Computed values

SrRuO₃ in I4/mcm
functional: r2SCAN meta-GGA
volume: 12.2 Å³ per atom
expt.: SrRuO3 (Pnma): volume = 12.08 Å³/atom (diffraction)